According to DFT-PBE, BVSe4 (Cmmm) (at 15 GPa) has an electronic DOS in a window of about ±0.2 eV centered on the Fermi energy of 0.466 states/eV per atom, a spin polarization P close to the Fermi level of 32.11 % and a largest atomic spin magnetic moment of 0.384 Bohr magnetons. At the DFT-PBEsol level, α-Ga (-1% [010] uniaxial strain) shows a lattice parameter along the a axis of 4.565 Å, a length of lattice vector b of 7.556 Å, a c of 4.484 Å, a density of 5.988 g/cm^3, an average nearest-neighbor distance of 2.484 Å and a shortest center-to-vertex distance in the Ga coordination polyhedron of 2.484 Å. Experiment gives Ga (Cmce) a = 4.511, b = 7.645, c = 4.517 Å (diffraction, on the paper's own axes). Experiment gives unstrained Ga (alpha (A11), Cmce) a density of 5.91 g/cm³. At the DFT (LDA) level, Zr2TiN3 (P21/m) shows an electronic DOS in a window of about ±0.4 eV centered on the Fermi energy of 0.362 states/eV per atom. At the TPSS level, the lead zirconium titanium oxide Pb2ZrTiO6 (P4/mmm, No. 123) (at a pressure of 5 GPa) shows a calculated band gap of 2.3 eV. According to DFT-PBE, the lanthanum chromium germanide LaCrGe3 (P6_3/mmc, No. 194) (spins antiparallel between neighbouring (10-10) planes) has a magnetic moment per atom of 0.0 Bohr magnetons per atom. In experiments on LaCrGe3 (hexagonal, P63/mmc), the saturation moment per atom is 0.25 μB. At the PW91 level, a 2D sheet of chromium niobium selenide CrNbSe4 (in-plane εxx = εyy = -1.2%) (remark: doubtful: the cell's symmetry or starting geometry may have kept it from a lower structure) shows an electronic DOS in a window of about ±0.2 eV centered on the Fermi energy of 0.399 states/eV per atom, a spin polarization P close to the Fermi level of 9.56 %, a largest atomic spin magnetic moment of 2.421 Bohr magnetons, a strain energy Es of 2.674 meV/atom and a mean in-plane stress (σxx + σyy)/2 (negative in compression) of -0.335 N/m. According to vdW-DF-cx, the ruthenium iridium silicide RuIrSi4 (R-3m, No. 166) (remark: doubtful: it relaxed to a cell whose proportions differ from the given one's by over 8%) has a calculated band gap of 0.0 eV. According to PET-OMAD-S (machine-learned potential), the Nb-Au compound Nb3Au (Pm-3n, No. 223) (-3% [111] uniaxial strain) has a strain energy Es of 5.032 meV/atom and a uniaxial stress (+ tensile, − compressive) of -3.040 GPa.